First-principles data

Task: estimate the GGA-PBE result for trigonal SnSi2C3 (space group P3m1) (-1% biaxial strain in the (0001) plane).
Answer: strain normal to the (0001) plane 0.225 %

Task: estimate the PET-OMAD-S (machine-learned potential) result for monoclinic GeSSe (space group Cc) (-3% uniaxial strain along [001]).
Answer: energy relative to the unstrained cell 2.697 meV/atom and uniaxial stress, positive in tension -0.981 GPa

Q: What does TPSS give for rock-salt TbSe?
A: The volume is 25 Å³/atom.
Measurements on it find a volume of 23.65 Å³/atom (diffraction).

Q: What does GFN1-xTB (tight binding) give for hexagonal Ge3C (space group P63mc)?
A: The shear modulus (Hill average) is 33.32 GPa, the Young's modulus (Hill average) is 89.32 GPa, the elastic constant C11 is 125.1 GPa, the elastic constant C12 is 81.18 GPa, the elastic constant C13 is 58.31 GPa and the elastic constant C33 is 201.3 GPa.

Q: What does GFN1-xTB (tight binding) give for AlB3N4 (space group Imm2) (at 3 GPa)?
A: The mean electron effective mass is 1.17 m_e.

Q: What does PBEsol0 give for trigonal ordered AlP0.5As0.5 (space group P3m1) (on the lattice of Ga2PAs)?
A: The theoretical band gap is 2.6 eV.

Q: What does GGA-PBE give for rock-salt ZnO (space group Fm-3m) (+3% shear strain between [110] and [001])?
A: The mean distance to the nearest neighbour is 2.169 Å, the shortest distance from O to its first shell of neighbours is 2.169 Å and the longest distance from O to its first shell of neighbours is 2.169 Å.

Task: estimate the MEAM (force field) result for trigonal MnFe2 intermetallic (space group P-3m1) (-3% biaxial strain in the (0001) plane).
Answer: volume 11 Å³/atom

Task: estimate the PW91 result for trigonal ordered AlAs0.5Sb0.5 (space group P3m1).
Answer: mean electron effective mass 0.10 m_e

Task: estimate the r²SCAN result for rhombohedral erbium niobium carbide ErNbC2 (space group R-3m).
Answer: formation energy -0.6 eV/atom

Task: estimate the PET-MAD-S 1.6 (machine-learned potential) result for monoclinic AlGaNAs (space group Pc).
Answer: bulk modulus 87 GPa

Task: estimate the HSE06@PBE result for MgCdHg2S4 (space group Pmm2).
Answer: theoretical band gap 1.6 eV

Q: What does vdW-DF2 give for cubic tin nitride Sn3N4 (space group I-43d) (remark: doubtful: it includes the strain energy of another functional's geometry)?
A: The formation energy is 0.5 eV/atom.

Task: estimate the optB88-vdW result for orthorhombic Hf2CN (space group Pmmn) (-2.4% biaxial strain in the (100) plane).
Answer: volume 12 Å³/atom

Q: What does non-SCC DFTB+LJ (tight binding) give for a sheet of MoS2 (-2.4% biaxial strain in its plane) (remark: without LO-TO splitting)?
A: The highest zone-center phonon frequency is 745 cm-1.

Task: estimate the r2SCAN+rVV10 result for 1T-HfSe2 (+1.5% biaxial strain in the (0001) plane).
Answer: mean electron effective mass 0.55 m_e

Task: estimate the SevenNet-0 (machine-learned potential) result for hexagonal barium copper telluride Ba2CuTe3 (space group P-6).
Answer: formation energy -1.0 eV/atom

Q: What does GGA-PBE give for Te-I?
A: The lattice constant a is 4.505 Å, the lattice constant c is 5.958 Å, the density is 6.071 g/cm³ and the mean distance to the nearest neighbour is 2.896 Å.
Experiment gives it a = 4.457, c = 5.927 Å (hexagonal) and a density of 6.24 g/cm³ (hexagonal (trigonal symmetry), 298 K).

Q: What does PET-OMat-S (machine-learned potential) give for Fe2Co3Cu3 (space group P4mm)?
A: The formation energy is 0.1 eV/atom.

Task: estimate the SCAN result for cubic manganese cobalt sulfide MnCoS (space group F-43m).
Answer: density of states within about 0.4 eV of the Fermi level 0.590 states/eV per atom, spin polarisation near the Fermi level 99.50 % and largest spin moment on one atom 3.628 μB

Q: What does GGA-PBEsol give for the gallium arsenide GaAs (at 4 GPa)?
A: The theoretical smallest direct gap is 0.578 eV.
In the lab, GaAs (F-43m) at ambient pressure shows a band gap of 1.43 eV (bulk).

Q: What does PBE+U give for half-Heusler VFeSb (on the lattice of NbFeSb) (remark: doubtful)?
A: The lowest optical phonon at the zone centre (negative if imaginary) is 162.8 cm⁻¹.

Task: estimate the MACE-MPA-0 (machine-learned potential) result for rhombohedral ordered Mg0.5Zn0.5O (space group R-3m) (-0.5% uniaxial strain along [11-20]).
Answer: volume 10 Å³/atom

Task: estimate the GGA-PBE result for GaAlSb2 (space group Cm) (remark: doubtful).
Answer: longest distance from Al to its first shell of neighbours 2.901 Å